Benchmark for C17H15N5O2 (P1)

Volume
- calculated, r2SCAN+rVV10: 9.07 Å³/atom
- expt.: 9.47 Å³/atom (120 K, diffraction)